DFT results

Crystal, Symmetry, Method, Volume per atom [A^3/atom], experiment
rhombohedral GaMg₄NbRh₄, R3̄m, DFT (r2SCAN), 15.5, -
triclinic C₁₃Fe₄O₁₂S₄, P1̄, r²SCAN+rVV10, 15.8, "volume = 17.31 Å³/atom (296 K, diffraction)"